First-principles data

GGA-PBEsol gives tetragonal Ga<sub>2</sub>BAs<sub>3</sub> (space group I-4m2, No. 119) (+3% biaxial strain in the (001) plane) a calculated band-gap energy of 0.43 eV.
r2SCAN+SOC gives orthorhombic HfVN<sub>2</sub> (space group Pmmn, No. 59) (remark: not the ground state; doubtful) a calculated band-gap energy of 0.00 eV.
HSE06 hybrid DFT predicts that tetragonal ZrTiTa<sub>2</sub>Ge<sub>2</sub> (space group I4mm, No. 107) has a calculated band-gap energy of 0.00 eV.
HSE06 hybrid DFT predicts that cubic La<sub>2</sub>AgCu (space group Fm-3m, No. 225) has a calculated band-gap energy of 0.00 eV.
AK13 predicts that monoclinic Ca<sub>3</sub>Tl<sub>3</sub>SeS<sub>2</sub>Cl<sub>3</sub> (space group Cm, No. 8) (-2% uniaxial strain along [100]) has a calculated band-gap energy of 3.86 eV.
TM gives Ga2Al4N3As3 (space group Cm) (-0.8% uniaxial strain along [100]) a calculated band-gap energy of 0.00 eV.
DD-r2SCANH gives rhombohedral MgCN<sub>2</sub> (space group R-3m, No. 166) (+2% uniaxial strain along [0001]) a calculated band-gap energy of 6.26 eV.
r2SCAN0 gives HfZrN2O (space group I4mm) a calculated band-gap energy of 3.91 eV.
r2SCAN meta-GGA gives rhombohedral PdAu<sub>2</sub>Zn<sub>2</sub> (space group R-3m, No. 166) a calculated band-gap energy of 0.00 eV.
GW (G0W0@PBEsol) gives rhombohedral K<sub>4</sub>ZnP<sub>2</sub> (space group R-3m, No. 166) a calculated band-gap energy of 1.98 eV.
HSE06 hybrid DFT predicts that W6MoSn (space group Pm-3) has a calculated band-gap energy of 0.00 eV.
GGA-PBEsol predicts that monoclinic Cu<sub>2</sub>SiS<sub>3</sub> (space group Cc, No. 9) (-1.5% biaxial strain in the (001) plane) has a calculated band-gap energy of 1.18 eV. In experiments on unstrained Cu2SiS3 (Cc), the band gap is 2.56 eV (powder).
r2SCAN+SOC gives orthorhombic La<sub>3</sub>Y<sub>3</sub>Zn<sub>3</sub>AlTl<sub>2</sub> (space group Imm2, No. 44) a calculated band-gap energy of 0.00 eV.
HSE06+D3(BJ) predicts that monoclinic P<sub>2</sub>S<sub>3</sub> (space group P2<sub>1</sub>/c, No. 14) has a calculated band-gap energy of 3.21 eV.
HSE06 hybrid DFT gives cubic Fe<sub>3</sub>Rh (space group Pm-3m, No. 221) (remark: not the ground state) a calculated band-gap energy of 0.00 eV.
HSE06 hybrid DFT gives ScPdAu4 (space group C2/m) a calculated band-gap energy of 0.00 eV.